CuAu-I ordered InGaAs2 in P-4m2 by PET-OMat-S (machine-learned potential) -> elastic constant C44 37.24 GPa, Poisson's ratio (Hill average) 0.265, Vickers hardness (empirical estimate) 4.353 GPa, longitudinal speed of sound in a polycrystal 4.164 km/s, transverse speed of sound in a polycrystal 2.354 km/s, elastic Debye temperature 260.8 K
trigonal Cd$_{4}$Zn$_{2}$S$_{3}$Se$_{3}$ in P3m1, trigonal by PET-OMAD-S (machine-learned potential) -> elastic constant C44 16.24 GPa
trigonal TaTi$_{2}$CN$_{2}$ in P3m1, trigonal by MACE-MPA-0 (machine-learned potential) -> elastic constant C44 28.08 GPa, Poisson's ratio (Hill average) 0.355
trigonal Co$_{7}$Pd$_{3}$ in P3m1, trigonal by PET-OMat-S (machine-learned potential) -> elastic constant C44 67.02 GPa
trigonal Hg$_{3}$S$_{2}$Te in P3m1, trigonal by GGA-PBE -> elastic constant C44 11.41 GPa, Poisson's ratio (Hill average) 0.358, longitudinal speed of sound in a polycrystal 2.865 km/s, transverse speed of sound in a polycrystal 1.346 km/s, elastic Debye temperature 145.1 K
Cd6S5Se in P3m1 by Stillinger-Weber (force field) -> elastic constant C44 36.97 GPa, Poisson's ratio (Hill average) 0.228, longitudinal speed of sound in a polycrystal 4.746 km/s, transverse speed of sound in a polycrystal 2.816 km/s, elastic Debye temperature 316.3 K
rhombohedral ZnSiN$_{2}$ in R3m, rhombohedral by PET-OMAD-S+D3(BJ) (machine-learned potential) -> elastic constant C44 75.03 GPa
hexagonal Ta$_{2}$NbN$_{3}$ in P$\bar{6}$m2, hexagonal by PET-OMAD-S (machine-learned potential) -> elastic constant C44 184.6 GPa
tetragonal TiZrCrN$_{3}$ in I4mm, tetragonal by SevenNet-0 (machine-learned potential) -> elastic constant C44 63.11 GPa, Poisson's ratio (Hill average) 0.351, longitudinal speed of sound in a polycrystal 7.821 km/s, transverse speed of sound in a polycrystal 3.743 km/s, elastic Debye temperature 573.4 K
tetragonal PbSi$_{2}$C$_{3}$ in I$\bar{4}$m2, tetragonal by PET-OMat-S (machine-learned potential) -> elastic constant C44 112.3 GPa
face-centered cubic Pd by GGA-PBE -> elastic constant C44 66.46 GPa, Poisson's ratio (Hill average) 0.377, longitudinal speed of sound in a polycrystal 4.456 km/s, transverse speed of sound in a polycrystal 1.983 km/s, elastic Debye temperature 267.3 K; vs experiment: C44 71.2 GPa (fcc, 0 K), Poisson's ratio 0.393 (polycrystal, static optical interferometry), longitudinal speed of sound 4.599 km/s (298 K, quasi-isotropic), transverse speed of sound 1.958 km/s (298 K, quasi-isotropic), Debye temperature 274 K (compiled low-temperature limit)
Ti2PtCu in P4/mmm by SevenNet-l3i5 (machine-learned potential) -> elastic constant C44 51.43 GPa, Poisson's ratio (Hill average) 0.439
cubic LiPdGa$_{2}$ in Fm$\bar{3}$m, cubic, at 5 GPa by r2SCAN meta-GGA -> elastic constant C44 83.64 GPa, Poisson's ratio (Hill average) 0.360
tetragonal LaB$_{12}$Si in P4/mmm, tetragonal by SevenNet-l3i5 (machine-learned potential) -> elastic constant C44 12.51 GPa
In2AsSb in P-4m2 by PET-OMAD-S+D3(BJ) (machine-learned potential) -> elastic constant C44 29.72 GPa, Poisson's ratio (Hill average) 0.314, Vickers hardness (empirical estimate) 3.362 GPa, longitudinal speed of sound in a polycrystal 3.747 km/s, transverse speed of sound in a polycrystal 1.952 km/s, elastic Debye temperature 208.6 K
cubic Be$_{3}$ZnSe$_{4}$ in P$\bar{4}$3m, cubic by GGA-PBE -> elastic constant C44 54.95 GPa, Poisson's ratio (Hill average) 0.242, longitudinal speed of sound in a polycrystal 5.358 km/s, transverse speed of sound in a polycrystal 3.126 km/s, elastic Debye temperature 387.8 K
tetragonal Sr$_{3}$Nb$_{2}$SnO$_{9}$ in P4/mmm, tetragonal by MACE-MPA-0 (machine-learned potential) -> elastic constant C44 57.82 GPa, Poisson's ratio (Hill average) 0.282, longitudinal speed of sound in a polycrystal 6.539 km/s, transverse speed of sound in a polycrystal 3.603 km/s, elastic Debye temperature 499.1 K
hexagonal MoNb$_{5}$N$_{6}$ in P$\bar{6}$m2, hexagonal by PET-OMat-S (machine-learned potential) -> elastic constant C44 176.0 GPa, Poisson's ratio (Hill average) 0.276, longitudinal speed of sound in a polycrystal 8.127 km/s, transverse speed of sound in a polycrystal 4.522 km/s, elastic Debye temperature 678.6 K
AlB2-type TaB2 in P6/mmm by PET-OMat-S (machine-learned potential) -> elastic constant C44 223.7 GPa, Poisson's ratio (Hill average) 0.221, longitudinal speed of sound in a polycrystal 6.781 km/s, transverse speed of sound in a polycrystal 4.058 km/s, elastic Debye temperature 637.7 K; vs experiment: Debye temperature 452 K (calorimetric, low temperature, acoustic modes only convention, low-temperature heat capacity)
trigonal WSSe in P$\bar{3}$m1, trigonal by PET-OMat-S+D3(BJ) (machine-learned potential) -> elastic constant C44 14.12 GPa, Poisson's ratio (Hill average) 0.239
tetragonal TiSiC$_{2}$ in P$\bar{4}$m2, tetragonal by MACE-MPA-0 (machine-learned potential) -> elastic constant C44 61.02 GPa, Poisson's ratio (Hill average) 0.373, longitudinal speed of sound in a polycrystal 7.797 km/s, transverse speed of sound in a polycrystal 3.507 km/s, elastic Debye temperature 520.9 K
trigonal In$_{6}$PAs$_{4}$Sb in P3m1, trigonal by PET-OMat-S (machine-learned potential) -> elastic constant C44 21.04 GPa
CsCl-type LiAg in Pm-3m by r²SCAN+D3(BJ) -> elastic constant C44 36.09 GPa, Poisson's ratio (Hill average) 0.368
trigonal MoWNi in P3m1, trigonal by EAM (force field) -> elastic constant C44 41.00 GPa, Poisson's ratio (Hill average) 0.355, longitudinal speed of sound in a polycrystal 3.827 km/s, transverse speed of sound in a polycrystal 1.814 km/s, elastic Debye temperature 243.6 K